- orthorhombic lithium hydrosulfide (LiHS) (Pmc2$_{1}$): HSE06@PBE theoretical maximum bandgap in the neighbourhood of the Fermi energy 4.628 eV, theoretical ε(lowest unoccupied) − ε(highest occupied) 4.628 eV
- Cd3MgZn2S4Se2 (P3m1), neutral Zn vacancy (next to 4 S), 36-atom cell: LDA (remark: doubtful: the moment doesn't fit the electron count, so bands are partly filled on this k-mesh) theoretical maximum bandgap in the neighbourhood of the Fermi energy 1.075 eV, theoretical ε(lowest unoccupied) − ε(highest occupied) 0.000 eV
- monoclinic cadmium hafnate (CdHfO$_{3}$) (Cm), neutral H interstitial defect ($\mathrm{H_{i}}$), 30-atom cell: r²SCAN+D3(BJ) theoretical maximum bandgap in the neighbourhood of the Fermi energy 2.445 eV, theoretical ε(lowest unoccupied) − ε(highest occupied) 0.000 eV
- K3GaO3 (C2/m), Rb substituting for K (6-fold site), 1 in 12: r²SCAN0 theoretical maximum bandgap in the neighbourhood of the Fermi energy 5.400 eV, theoretical ε(lowest unoccupied) − ε(highest occupied) 5.400 eV
- orthorhombic Mg$_{2}$SeTe (Pmn2$_{1}$): mBJ theoretical maximum bandgap in the neighbourhood of the Fermi energy 3.130 eV, theoretical ε(lowest unoccupied) − ε(highest occupied) 3.130 eV
- trigonal Ga$_{4}$Te$_{3}$Se (P3m1): PBE+D3(BJ) theoretical maximum bandgap in the neighbourhood of the Fermi energy 0.255 eV, theoretical ε(lowest unoccupied) − ε(highest occupied) 0.255 eV
- antimony telluride (Sb$_{2}$Te$_{3}$), neutral vacancy on the Te sublattice ($\mathrm{V_{Te}}$) (6-fold site) in a sheet, 35-atom cell: HSE (remark: doubtful: a hybrid seldom loses a moment, so this one has probably kept a false state from its start) theoretical maximum bandgap in the neighbourhood of the Fermi energy 0.667 eV, theoretical ε(lowest unoccupied) − ε(highest occupied) 0.205 eV, total spin moment per cell 0.000 Bohr magnetons, largest single-site spin moment (m$_{max}$) 0.000 Bohr magnetons
- tetragonal magnesium arsenide (Mg$_{3}$As$_{2}$) (P4$_{2}$/nmc), neutral vacancy on the As sublattice ($\mathrm{V_{As}}$) (site 2 of 3), 40-atom cell: GGA-PBEsol (remark: doubtful: the moment doesn't fit the electron count, so bands are partly filled on this k-mesh) theoretical maximum bandgap in the neighbourhood of the Fermi energy 0.529 eV, theoretical ε(lowest unoccupied) − ε(highest occupied) 0.000 eV; vs lab value: undoped Mg3As2 (cubic, Ia-3): band gap 2.6 eV
- SiGe (P3m1): GGA-PBEsol theoretical maximum bandgap in the neighbourhood of the Fermi energy 0.228 eV, theoretical ε(lowest unoccupied) − ε(highest occupied) 0.228 eV; vs lab value: Si0.5Ge0.5 (alloy, amorphous): optical gap 1.43 eV (film, hydrogenated a-Si,Ge:H, about 50 at.% Ge, magnetron sputtered, Tauc plot)
- cubic Zn$_{4}$SO$_{3}$ (P$\bar{4}$3m), neutral vacancy on the Zn sublattice ($\mathrm{V_{Zn}}$), 32-atom cell: GGA-PBEsol (remark: doubtful: the moment doesn't fit the electron count, so bands are partly filled on this k-mesh) theoretical maximum bandgap in the neighbourhood of the Fermi energy 0.572 eV, theoretical ε(lowest unoccupied) − ε(highest occupied) 0.000 eV
- cubic carbon (C) (Fd$\bar{3}$m): PBEsol+D3 theoretical maximum bandgap in the neighbourhood of the Fermi energy 4.043 eV, theoretical ε(lowest unoccupied) − ε(highest occupied) 4.043 eV; vs lab value: band gap 5.5 eV (diamond)
- rhombohedral MgZnSiGeO$_{6}$ (R3), substitutional Sb on the Mg site ($\mathrm{Sb_{Mg}}$), 1 in 4: GGA-PBE theoretical maximum bandgap in the neighbourhood of the Fermi energy 2.113 eV, theoretical ε(lowest unoccupied) − ε(highest occupied) 0.000 eV
- hafnium diselenide (HfSe$_{2}$), neutral vacancy on the Hf sublattice ($\mathrm{V_{Hf}}$) in a sheet, 36-atom cell: GGA-PBEsol (remark: doubtful: the moment doesn't fit the electron count, so bands are partly filled on this k-mesh) theoretical maximum bandgap in the neighbourhood of the Fermi energy 0.596 eV, theoretical ε(lowest unoccupied) − ε(highest occupied) 0.000 eV
- La3CuGeSe7 (P63), neutral Ge-on-Se antisite (site 1 of 3), 24-atom cell: r²SCANh theoretical maximum bandgap in the neighbourhood of the Fermi energy 1.140 eV, theoretical ε(lowest unoccupied) − ε(highest occupied) 1.140 eV, total spin moment per cell 2 Bohr magnetons, largest single-site spin moment (m$_{max}$) 0.587 Bohr magnetons; vs lab value: undoped La3CuGeSe7 (hexagonal, P63): band gap 2.0 eV (approximate value)
- WTe2, sheet: HSE theoretical maximum bandgap in the neighbourhood of the Fermi energy 1.560 eV, theoretical ε(lowest unoccupied) − ε(highest occupied) 1.560 eV
- rhombohedral germanium telluride, substitutional Se on the Te site ($\mathrm{Se_{Te}}$), 1 in 16: HSE06@PBE theoretical maximum bandgap in the neighbourhood of the Fermi energy 0.590 eV, theoretical ε(lowest unoccupied) − ε(highest occupied) 0.590 eV; vs lab value: undoped GeTe (distorted rock salt, R3m): band gap 0.6 eV
- orthorhombic silicon disulfide (Ibam): r²SCAN+D3(BJ) theoretical maximum bandgap in the neighbourhood of the Fermi energy 3.141 eV, theoretical ε(lowest unoccupied) − ε(highest occupied) 3.141 eV
- triclinic GaAlS$_{3}$ (P$\bar{1}$): r²SCAN theoretical maximum bandgap in the neighbourhood of the Fermi energy 1.971 eV, theoretical ε(lowest unoccupied) − ε(highest occupied) 1.971 eV
- MgZnCl4 (C2/m), under +1.6% of biaxial strain in the (100) plane ({0001} on the underlying hexagonal axes): HSE theoretical maximum bandgap in the neighbourhood of the Fermi energy 5.803 eV, theoretical ε(lowest unoccupied) − ε(highest occupied) 5.803 eV
- rhombohedral InAl$_{3}$O$_{6}$ (R3): HSE06@PBE theoretical maximum bandgap in the neighbourhood of the Fermi energy 5.203 eV, theoretical ε(lowest unoccupied) − ε(highest occupied) 5.203 eV
- Si5GeN8 (Pm), neutral N vacancy (site 7 of 8), 42-atom cell: r²SCAN+rVV10 (remark: doubtful) theoretical maximum bandgap in the neighbourhood of the Fermi energy 1.184 eV
- rutile hafnium oxide: GGA-PBE theoretical maximum bandgap in the neighbourhood of the Fermi energy 3.902 eV, theoretical ε(lowest unoccupied) − ε(highest occupied) 3.902 eV; vs lab value: HfO2 (amorphous): band gap 5.7 eV (electron energy loss spectroscopy)
- rhombohedral ScAsSe$_{2}$Te (R3m): LDA theoretical maximum bandgap in the neighbourhood of the Fermi energy 0.590 eV, theoretical ε(lowest unoccupied) − ε(highest occupied) 0.590 eV
- trigonal MgZnO$_{2}$ (P3m1): GGA-PBE theoretical maximum bandgap in the neighbourhood of the Fermi energy 1.752 eV, theoretical ε(lowest unoccupied) − ε(highest occupied) 1.752 eV; vs lab value: Mg0.5Zn0.5O (alloy): band gap 4.5 eV (film, metastable solid solution)